First-principles data

We ran PET-MAD-S 1.6+D3(BJ) (machine-learned potential) on Au2GaAlS4 in I-4 and found that its average volume per atom is 20.6 Å3/atom.
When TiMoCN in P3m1 is calculated with PET-OMAD-S (machine-learned potential), the average volume per atom is 10.0 Å3/atom.
When tetragonal indium monotelluride (at 6 GPa) is calculated with revPBE, the average volume per atom is 29.1 Å3/atom. Measurements on InTe (Fm-3m) at ambient pressure find a volume of 29.22 Å³/atom (diffraction).
When YVAl6 in Cmcm (Amm2 configuration, 100% heteroatomic pairs) is calculated with PET-OMAD-S (machine-learned potential), the average volume per atom is 16.7 Å3/atom.
We ran PBEsol on V2WNb2C5 in R-3m (+1% (0001) biaxial strain) and found that its average volume per atom is 10.1 Å3/atom.
When TiO2 in P3221 (+1.6% biaxial strain in the (0001) plane) is calculated with r2SCAN, the average volume per atom is 20.0 Å3/atom. As measured, unstrained TiO2 (P42/mnm) has a volume of 10.41 Å³/atom (diffraction).
We ran PBEsol on hexagonal sodium antimonide and found that its average volume per atom is 28.8 Å3/atom. In experiments on it, the volume is 29.48 Å³/atom (diffraction).
We ran EAM (force field) on Zr2Al in I4/mcm (-1% (001) biaxial strain) (remark: doubtful: it relaxed to a cell whose proportions differ from the given one's by over 8%) and found that its average volume per atom is 21.2 Å3/atom.
When cubic cesium lead bromide (uniaxial strain ∥ [110]: +3%) is calculated with PET-MAD-S 1.6 (machine-learned potential), the average volume per atom is 42.2 Å3/atom. Experiment gives unstrained CsPbBr3 (Pm-3m) a volume of 40.45 Å³/atom (diffraction).
When WTiSi2 in Pmc21 (-0.75% uniaxial strain along [010]) is calculated with r2SCAN, the average volume per atom is 14.3 Å3/atom.
We ran PBE on Ge5Si7 in P3m1 (-1% (10-10) biaxial strain) and found that its average volume per atom is 21.4 Å3/atom.
We ran PBEsol on Pb3SnTi2O9 in P4/mmm and found that its average volume per atom is 12.6 Å3/atom.